DFT results

Calculations on Zr3Si3P8 in P-6 (at 5 GPa) with DFT (PBEsol) yield a ΔV/V$_0$ of -5.826 %. Calculations on Zn2SSe in Cm with DFT (PBEsol) yield an arithmetic mean of the Voigt and Reuss shear moduli of 31.62 GPa and a Young's modulus (Voigt–Reuss–Hill average) of 82.69 GPa. Calculations on a 2D sheet of VS$_2$ (in the unit cell of TaS$_2$) with WC (remark: without LO-TO splitting) yield a highest phonon wavenumber at q = 0 (without LO–TO splitting) of 360 1/cm. Calculations on Tl$_2$SeBr$_6$ in Fm-3m, cubic with DFT-LDA yield a ν (Hill average) of 0.314, a polycrystalline P-wave velocity of 2.652 km s⁻¹, a polycrystalline shear wave velocity of 1.381 km s⁻¹ and a Θ$_D$ (elastic) of 150.8 K. Calculations on a sheet of ZrNBr with DFT-LDA yield a cell length a of 3.566 angstrom, a lattice parameter b of 4.069 angstrom, an avg. NN distance r$_{NN}$ of 2.323 angstrom, an out-of-plane distance between the outermost atoms of 5.878 angstrom, a shortest bond length from Br to its first coordination sphere of 2.726 angstrom and a longest Br bond length in the first coordination shell of 2.726 angstrom. With DFT-LDA, we obtain for NiIrSi$_2$ in Pmn2$_1$, orthorhombic a V/N of 12.9 A^3/atom. With PET-OMAD-S (machine-learned potential), we obtain for Mg3ZnO4 in P3m1 (-3% biaxial strain in the (11-20) plane) an elastic strain energy of 9.127 meV atom⁻¹ and a mean biaxial stress (tension positive) of -3.740 GPa. Calculations on TaScO$_4$ in P-4m2, tetragonal with rev-vdW-DF2 (remark: doubtful) yield a m$_e$* of 0.68 m₀. With rigid-ion Morse (force field), we obtain for SnTiMg$_2$O$_6$ in R3, rhombohedral an elastic tensor component C$_{44}$ of 54.84 GPa, a ν (Hill average) of 0.296, a polycrystalline P-wave velocity of 7.358 km s⁻¹, a polycrystalline shear wave velocity of 3.963 km s⁻¹ and a Θ$_D$ (elastic) of 592.2 K. With r2SCAN meta-GGA, we obtain for GaAlN2 in R3m (R3m order with 12% unlike pairs) a density of 4.749 g/cm^3, an avg. NN distance r$_{NN}$ of 1.909 angstrom, a cell length a of 3.135 angstrom and a cell length c of 61.48 angstrom. Calculations on BeCo$_2$Ti in Fm-3m, cubic with DFT (PBE) yield a density of 6.671 g/cm^3, an avg. NN distance r$_{NN}$ of 2.417 angstrom, a cell length a of 5.583 angstrom and a mean distance between the beryllium site and the 8 closest atoms of 2.417 angstrom. With LDA+U, we obtain for NiLiO$_2$ in P4/mmm, tetragonal (in the unit cell of LiTiO$_2$) (remark: doubtful) a largest atomic spin magnetic moment of 1.551 μB. Calculations on TaNbMo2P4 in Amm2 (+1.5% biaxial strain in the (001) plane) with r2SCAN meta-GGA yield a cell length a of 3.326 angstrom, a lattice parameter b of 6.592 angstrom, a cell length c of 11.25 angstrom, a density of 7.938 g/cm^3, an avg. NN distance r$_{NN}$ of 2.494 angstrom and a shortest bond length from Nb to its first coordination sphere of 2.525 angstrom. Calculations on cubic perovskite SnSrO$_3$ with GW (G₀W₀@PBEsol) yield a theoretical electronic band gap of 2.44 eV. In experiments on SnSrO3 (perovskite, Pnma), the optical gap is 4.06 eV. Calculations on RbMg2AsS in I-4m2 with DFT (PBE) yield a V/N of 31.1 A^3/atom. With PET-MAD-S 1.6 (machine-learned potential), we obtain for Pt$_2$PdSe$_3$ in Cmc2$_1$, orthorhombic a lowest ω$_{opt}$(Γ) (< 0 if imaginary) of 30.14 1/cm. With r2SCAN meta-GGA, we obtain for CdSiCS in P3m1, trigonal (uniaxial strain ε = -1% along [0001]) a theoretical minimum direct band gap of 1.326 eV. With DFT (PBE), we obtain for HgPbS$_2$ in R3m, rhombohedral a hole effective mass (harmonic mean over directions) of 0.860 m₀. With DFT (PBEsol), we obtain for NaCl-type BiLu (ε = +1.6% along [111], all other strain components zero) an avg. NN distance r$_{NN}$ of 3.083 angstrom, a shortest bond length from Bi to its first coordination sphere of 3.083 angstrom and a longest Bi bond length in the first coordination shell of 3.083 angstrom. With PET-OMat-S+D3(BJ) (machine-learned potential), we obtain for Cs4MnAs2Cl12 in R-3m (+1.5% uniaxial strain along [1-100]) an elastic strain energy of 0.523 meV atom⁻¹ and a uniaxial stress (tension positive) of 0.372 GPa. Calculations on Ba2ZrRuO6 in C2/m with DFT (PBE) yield a density of 6.490 g/cm^3, an avg. NN distance r$_{NN}$ of 2.190 angstrom, a cell length a of 11.03 angstrom, a lattice parameter b of 3.303 angstrom, a cell length c of 7.906 angstrom and a β (conventional cell) of 90.59 °. With r2SCAN meta-GGA, we obtain for MnTe in P6$_3$/mmc, hexagonal ((11-20) in-plane biaxial strain of +1.5%) a magnetic moment of 0.00 Bohr magnetons per atom. Calculations on WO3 in Pm-3m with DFT (PBE) yield a density of 6.873 g/cm^3, an avg. NN distance r$_{NN}$ of 1.913 angstrom, a cell length a of 3.826 angstrom and a shortest interatomic distance involving W of 1.913 angstrom. When it is measured, a = 3.772 Å (powder). When WO3 (monoclinic, P21/c) is measured, the density is 7.2 g/cm³. Calculations on BN in P-6m2, hexagonal (initial symmetry P-6m2) with GFN1-xTB (tight binding) yield a V/N of 9.3 A^3/atom. Experiment gives BN (F-43m) a volume of 5.91 Å³/atom (diffraction). Calculations on Na2HfVO4 in P4/mmm with PET-OMat-S (machine-learned potential) (remark: without LO-TO splitting) yield a highest phonon wavenumber at q = 0 (without LO–TO splitting) of 544 1/cm. With PET-OMat-S+D3(BJ) (machine-learned potential), we obtain for Li2Te in Fm-3m (at 4 GPa) a V/N of 19.2 A^3/atom. In the lab, Li2Te (Fm-3m) at ambient pressure shows a volume of 22.93 Å³/atom (diffraction). With DFT (PBE), we obtain for a sheet of WMoTe4 a vacuum work function of 4.40 eV. With DFT (PBE), we obtain for Mn2CoNiSb2 in R3m (-0.8% biaxial strain in the (11-20) plane) a cell length a of 4.118 angstrom, a cell length c of 20.19 angstrom, a density of 7.857 g/cm^3, an avg. NN distance r$_{NN}$ of 2.508 angstrom, a shortest bond length from Ni to its first coordination sphere of 2.524 angstrom and a longest Ni bond length in the first coordination shell of 2.552 angstrom. With HSE03, we obtain for RuS2 in Pa-3 (on the lattice of RuSe2) a theoretical electronic band gap of 1.39 eV. In experiments on unstrained RuS2 (Pa-3), the band gap is 1.3 eV (single crystal, optical). Calculations on Sc$_3$Y$_2$N$_5$ in C2/m, monoclinic (uniaxial strain ε = +0.8% along [100]) with DFT (PBEsol) yield a V/N of 12.5 A^3/atom. With DFT (PBE), we obtain for Rb2MnSe2 in Ibam (-1.2% biaxial strain in the (100) plane) a longest Mn bond length in the first coordination shell of 2.571 angstrom and a strain perpendicular to the (100) plane of 1.289 %. With DFT-LDA, we obtain for hexagonal antiperovskite Ba$_3$NaN a D(E) averaged from about 0.2 eV below to about 0.2 eV above E$_F$ of 0.656 states/eV per atom.